Calculated properties

Within PET-MAD-S 1.6 (machine-learned potential), CuZrH<sub>6</sub> (space group R-3m) is found to have a heat of formation of 0.06 eV per atom.
Within GLLB-SC, HfCl<sub>4</sub> (space group P2/c) (+1% uniaxial strain along [001], other dimensions held) is found to have an average electron effective mass of 2.63 m_0.
KLuS2 (space group R-3m) (at 2 GPa) was studied in DFT (LDA), where its average electron effective mass equals 0.44 m_0.
Mo<sub>7</sub>CrN<sub>8</sub> (space group P3m1) was studied in DFT-PBEsol, where its density of states within about 0.4 eV of the Fermi energy equals 0.434 states/eV per atom.
YIn<sub>2</sub>AlN<sub>4</sub> (space group P2/m) was studied in r²SCAN+rVV10, where its calculated VBM–CBM gap equals 0.76 eV.
Within DFT-PBE, Zr2HfSiO8 (space group Cmm2) is found to have a m<sub>h</sub>* (harmonic average over directions) of 2.333 m_0.
2H-CuAlO<sub>2</sub> (-4.5% uniaxial strain along [0001]) was studied in DFT-PBEsol, where its cell parameter a equals 2.892 Å, its lattice parameter c equals 10.78 Å, its D<sub>calc</sub> equals 5.213 g/cm3, its average nearest-neighbor distance ⟨d<sub>NN</sub>⟩ equals 1.817 Å, its shortest Cu–neighbor distance in the first coordination shell equals 1.790 Å and its longest center-to-vertex distance in the Cu coordination polyhedron equals 1.790 Å. Measurements on unstrained CuAlO2 (P63/mmc) find a = 2.863, c = 11.314 Å. Measurements on unstrained CuAlO2 (delafossite, R-3m) find a density of 5.06 g/cm³.
ScCu2InO4 (space group C2/m) (+3% uniaxial strain along [001]) was studied in DFT-PBEsol, where its cell parameter a equals 11.52 Å, its b lattice parameter equals 3.235 Å, its lattice parameter c equals 5.840 Å, its D<sub>calc</sub> equals 5.437 g/cm3, its average nearest-neighbor distance ⟨d<sub>NN</sub>⟩ equals 1.900 Å and its shortest Cu–neighbor distance in the first coordination shell equals 1.815 Å.
ordered In<sub>0.5</sub>Ga<sub>0.5</sub>Se (space group P-6m2) was studied in DFT (LDA) (remark: doubtful: the gap is so narrow that the bands may be inverted), where its m<sub>h</sub>* (harmonic average over directions) equals 0.087 m_0.
Within DFT-r2SCAN, SbFeO<sub>3</sub> (space group R3m) (-0.75% uniaxial strain along [0001]) is found to have a cell parameter a of 5.638 Å, a lattice parameter c of 7.067 Å, a D<sub>calc</sub> of 5.777 g/cm3, an average nearest-neighbor distance ⟨d<sub>NN</sub>⟩ of 1.940 Å, a shortest Fe–neighbor distance in the first coordination shell of 1.918 Å and a longest center-to-vertex distance in the Fe coordination polyhedron of 1.918 Å.
Within vdW-DF2, LiInO<sub>2</sub> (space group P4/mmm) (at 15 GPa) is found to have a density of states within about 0.2 eV of the Fermi energy of 0.110 states/eV per atom.
cubic perovskite CaFeO<sub>3</sub> was studied in DFT (LDA), where its magnetic moment equals 0.62 μ_B/atom.
Hf2TiMoN4 (space group R3m) was studied in PET-OMAD-S (machine-learned potential), where its lowest optical-branch frequency at the BZ center (negative for an imaginary mode) equals 101.4 cm⁻¹.
MgCdC12 (space group P6/mmm) (at 5 GPa) was studied in PET-MAD-S 1.6 (machine-learned potential), where its V/N equals 10.7 Å³ per atom.
ordered Sn<sub>0.5</sub>Si<sub>0.5</sub>O<sub>2</sub> (space group P2<sub>1</sub>) (-0.75% uniaxial strain along [001]) was studied in MACE-MPA-0 (machine-learned potential), where its V/N equals 18.7 Å³ per atom.
FeCo<sub>2</sub>Ni<sub>4</sub>Cu (space group Pmm2) was studied in DFT-r2SCAN (remark: doubtful: it includes the strain energy of another functional's geometry), where its heat of formation equals -0.02 eV per atom.
A free-standing 2D crystal of V<sub>2</sub>O<sub>5</sub> was studied in DFT-PBE, where its CBM depth below vacuum equals 7.19 eV.
HfTaAlC (space group P-3m1) was studied in PET-MAD-S 1.6 (machine-learned potential), where its lowest optical-branch frequency at the BZ center (negative for an imaginary mode) equals 61.64 cm⁻¹.
Within DFT-r2SCAN, Pb<sub>2</sub>HfTiO<sub>6</sub> (space group Pmm2) is found to have a calculated VBM–CBM gap of 2.71 eV.
CeAg2P2 (space group P4/nmm) was studied in DFT-PBEsol, where its calculated VBM–CBM gap equals 0.00 eV.
Within DFT-HSE06, brucite-type H<sub>2</sub>CdO<sub>2</sub> is found to have a calculated smallest direct gap of 3.746 eV.
Within r²SCAN+rVV10, Ga3Al2N5 (space group R3m) (+1.5% biaxial strain in the (0001) plane, other dimensions held) is found to have a m<sub>h</sub>* (harmonic average over directions) of 0.558 m_0.
HfTaN<sub>2</sub> (space group P-6m2) (+0.5% uniaxial strain along [0001]) was studied in PET-OMAD-S (machine-learned potential) (remark: without LO-TO splitting), where its highest phonon wavenumber at q = 0 (without LO–TO splitting) equals 643 cm⁻¹.
NbSi<sub>5</sub>C<sub>6</sub> (space group P3m1) was studied in PET-OMat-S (machine-learned potential), where its second-order elastic constant C<sub>44</sub> equals 67.01 GPa, its ν<sub>VRH</sub> equals 0.258, its polycrystalline P-wave velocity equals 9.639 km s⁻¹, its S-wave velocity of the polycrystalline material equals 5.505 km s⁻¹ and its elastic Debye temperature θ<sub>D</sub> equals 815.8 K.
BaSrTi2O6 (space group R3m) was studied in DFT-PBEsol, where its V/N equals 12.2 Å³ per atom.
Within DFT-PBEsol, ordered Ta<sub>2.5</sub>Nb<sub>2.5</sub>Ge<sub>3</sub> (space group Cm) is found to have a calculated VBM–CBM gap of 0.00 eV.
Within PET-OMAD-S (machine-learned potential), Hf<sub>3</sub>Nb<sub>5</sub>C<sub>2</sub>N<sub>6</sub> (space group Amm2) (+1% biaxial strain in the (001) plane) is found to have an energy difference ΔE with respect to the unstrained lattice of 3.692 meV atom⁻¹ and an average in-plane normal stress (+ tensile, − compressive) of 5.243 GPa.
ScNbO<sub>2</sub> (space group R-3m) was studied in MACE-MPA-0 (machine-learned potential), where its lowest optical-branch frequency at the BZ center (negative for an imaginary mode) equals 156.9 cm⁻¹.
GeC (space group P3m1) was studied in GW (G0W0 from PBEsol), where its calculated VBM–CBM gap equals 2.59 eV.
Within SevenNet-l3i5 (machine-learned potential), Fe<sub>2</sub>W Laves phase is found to have a V/N of 12.2 Å³ per atom.
TaNbCN (space group Cm) (at 1.5 GPa) was studied in DFT-PBE, where its longest center-to-vertex distance in the Nb coordination polyhedron equals 2.267 Å and its volume change equals -0.495 %.
Within DFT-PBEsol, TlCu<sub>4</sub>Se<sub>3</sub> (space group P4/mmm) (-3% uniaxial strain along [001]) is found to have a calculated VBM–CBM gap of 0.00 eV.